DFT results

When MnP-type vanadium(II) sulfide (-1% biaxial strain in the (001) plane) is calculated with GGA-PBEsol (remark: without LO-TO splitting), the highest-frequency Γ mode without LO–TO splitting is 418 cm-1.

When cubic PbS2 (lead disulfide) [Fd-3m, No. 227] (on the lattice of SnS2) is calculated with MACE-MPA-0 (machine-learned potential) (remark: without LO-TO splitting), the highest-frequency Γ mode without LO–TO splitting is 270 cm-1.

When infinite-layer LaNiO2 (-2.4% biaxial strain in the (001) plane, other dimensions held) is calculated with PET-OMat-S (machine-learned potential) (remark: without LO-TO splitting), the highest-frequency Γ mode without LO–TO splitting is 602 cm-1.

We ran r²SCAN on monoclinic Nb2Ta3 [C2/m, No. 12] (remark: without LO-TO splitting) and found that its highest-frequency Γ mode without LO–TO splitting is 179 cm-1.

Experimentally, unstrained CdAl2S4 (I-4) has a highest zone-centre phonon of 449 cm⁻¹ (single crystal, Raman scattering). When tetragonal CdAl2S4 (cadmium aluminum sulfide) [P-42m, No. 111] (on the lattice of MgAl2S4) is calculated with GGA-PBEsol (remark: without LO-TO splitting), the highest-frequency Γ mode without LO–TO splitting is 476 cm-1.

We ran r²SCAN on chalcopyrite cadmium silicon diphosphide (+1.5% uniaxial strain along [100]) (remark: without LO-TO splitting) and found that its highest-frequency Γ mode without LO–TO splitting is 477 cm-1.

We ran PET-OMAD-S (machine-learned potential) on tetragonal MoZn2Al [P4/mmm, No. 123] (+1.5% shear strain between [100] and [001]) (remark: without LO-TO splitting) and found that its highest-frequency Γ mode without LO–TO splitting is 338 cm-1.

When trigonal InGaAlSb3 [P3m1, No. 156] is calculated with GGA-PBEsol (remark: without LO-TO splitting), the highest-frequency Γ mode without LO–TO splitting is 312 cm-1.

When tetragonal YAg2Zn2 [I4/mmm, No. 139] (+2.4% biaxial strain in the (110) plane) is calculated with PET-OMat-S (machine-learned potential) (remark: without LO-TO splitting), the highest-frequency Γ mode without LO–TO splitting is 206 cm-1.

When tetragonal Hf4RhZn [P4/mmm, No. 123] is calculated with PET-MAD-S 1.6 (machine-learned potential) (remark: without LO-TO splitting), the highest-frequency Γ mode without LO–TO splitting is 164 cm-1.

We ran PET-OMAD-S (machine-learned potential) on rhombohedral Al5As2Sb3 [R-3m, No. 166] (-3% biaxial strain in the (11-20) plane) (remark: without LO-TO splitting) and found that its highest-frequency Γ mode without LO–TO splitting is 294 cm-1.

When orthorhombic Pt3PdSi2 [C222, No. 21] is calculated with r²SCAN (remark: without LO-TO splitting), the highest-frequency Γ mode without LO–TO splitting is 382 cm-1.

When tetragonal CoAlGe [P4/nmm, No. 129] (+2% biaxial strain in the (110) plane, other dimensions held) is calculated with PET-OMat-S (machine-learned potential) (remark: without LO-TO splitting), the highest-frequency Γ mode without LO–TO splitting is 314 cm-1.

We ran r²SCAN on Sr2ThLi2Se5 [C2/m] (remark: without LO-TO splitting) and found that its highest-frequency Γ mode without LO–TO splitting is 373 cm-1.

When tetragonal SrCuSeF [P4/nmm, No. 129] (+2% uniaxial strain along [110]) is calculated with WC (remark: without LO-TO splitting), the highest-frequency Γ mode without LO–TO splitting is 313 cm-1.

We ran GGA-PBEsol on monoclinic Sn2Si3 [Cm, No. 8] (on the lattice of Ge2Si3) (remark: without LO-TO splitting) and found that its highest-frequency Γ mode without LO–TO splitting is 586 cm-1.